We ran PET-MAD-S 1.6+D3(BJ) (machine-learned potential) on tetragonal silicon tetrafluoride in I4/mmm (under 2 GPa) and found that its average volume per atom is 9.7 A^3/atom. As measured, SiF4 (I-43m) at ambient pressure has a volume of 15.83 Å³/atom (diffraction).
When FeSi-type manganese monosilicide (biaxial ε_∥ = +3%, (111) plane) is calculated with PET-OMat-S (machine-learned potential), the average volume per atom is 12.1 A^3/atom. As measured, unstrained MnSi (P213) has a volume of 11.84 Å³/atom (diffraction).
When trigonal ordered Cd0.5Zn0.5S0.5Se0.5 in P3m1 (under 6 GPa) is calculated with MACE-MPA-0+D3(BJ) (machine-learned potential), the average volume per atom is 21.8 A^3/atom.
We ran DFT-PBEsol on trigonal CoNiAl in P3m1 and found that its average volume per atom is 11.4 A^3/atom.
When tetragonal CaMnSb2 in I4/mmm (under 8 GPa) is calculated with DFT-r2SCAN, the average volume per atom is 22.7 A^3/atom.
We ran MACE-MPA-0+D3(BJ) (machine-learned potential) on tetragonal ordered InP0.125As0.875 in I-42m (under 1 GPa) and found that its average volume per atom is 27.9 A^3/atom.
We ran DFT-PBE on trigonal ZnTiBi2 in P3m1 (biaxial ε_∥ = -1.2%, (0001) plane) and found that its average volume per atom is 30.5 A^3/atom.
We ran DFT-r2SCAN on tungsten and found that its average volume per atom is 15.7 A^3/atom. Experimentally, it has a volume of 15.85 Å³/atom (diffraction).
When GaAlNP in Cm (-1.6% biaxial strain in the (001) plane) is calculated with DFT-r2SCAN, the average volume per atom is 14.8 A^3/atom.
When orthorhombic InAuO in Cmme is calculated with DFT-PBEsol, the average volume per atom is 19.7 A^3/atom.
When hexagonal YAsSe2Te2 in P-6m2 is calculated with PBE+D3(BJ), the average volume per atom is 26.9 A^3/atom.
When cubic indium germanate in Fd-3m (under 6 GPa) is calculated with r2SCAN+D3(BJ), the average volume per atom is 10.2 A^3/atom. Experiment gives In2Ge2O7 (C2/m) at ambient pressure a volume of 12.73 Å³/atom (300 K, diffraction).
When Fe5Ni3 in Cmmm (-2.4% biaxial strain in the (100) plane) is calculated with SevenNet-l3i5 (machine-learned potential), the average volume per atom is 11.0 A^3/atom.
We ran MACE-MPA-0 (machine-learned potential) on tetragonal HfZrNbN3 in I4mm (biaxial ε_∥ = -2%, (110) plane) and found that its average volume per atom is 11.4 A^3/atom.
When Pt3NiSi8 in Cmmm (at 5 GPa) is calculated with PET-OMAD-S (machine-learned potential), the average volume per atom is 14.7 A^3/atom.
We ran MEAM (force field) on Mn2FeCo in Pmm2 (+1% uniaxial strain along [001]) and found that its average volume per atom is 11.8 A^3/atom.
When trigonal ordered Cd0.5Zn0.5S in P3m1 is calculated with PET-OMAD-S+D3(BJ) (machine-learned potential), the average volume per atom is 21.3 A^3/atom.
We ran SevenNet-0 (machine-learned potential) on Sr2PbZrO6 in Fm-3m (at 7.5 GPa) and found that its average volume per atom is 14.5 A^3/atom.
We ran DFT-PBE on hexagonal CaZn2 in P6/mmm and found that its average volume per atom is 21.9 A^3/atom.
We ran PET-OMat-S (machine-learned potential) on hexagonal manganese telluride (biaxial ε_∥ = -3%, (0001) plane) (remark: doubtful: it relaxed to a cell whose proportions differ from the given one's by over 8%) and found that its average volume per atom is 22.7 A^3/atom. In the lab, unstrained MnTe (P63/mmc) shows a volume of 25.25 Å³/atom (diffraction).
When tetragonal PdCo2MnNi4 in P-4m2 is calculated with DFT-PBEsol, the average volume per atom is 11.2 A^3/atom.
When Sn3Ge3N8 in R3 is calculated with PET-MAD-S 1.6 (machine-learned potential), the average volume per atom is 13.2 A^3/atom.
We ran r2SCAN+rVV10 on TiS2 in P-3m1 (-3% biaxial strain in the (0001) plane) and found that its average volume per atom is 18.4 A^3/atom. As measured, unstrained TiS2 (P-3m1) has a volume of 19.14 Å³/atom (diffraction).
We ran DFT-PBE on Mo6Ni11C5 in C2/m and found that its average volume per atom is 10.7 A^3/atom.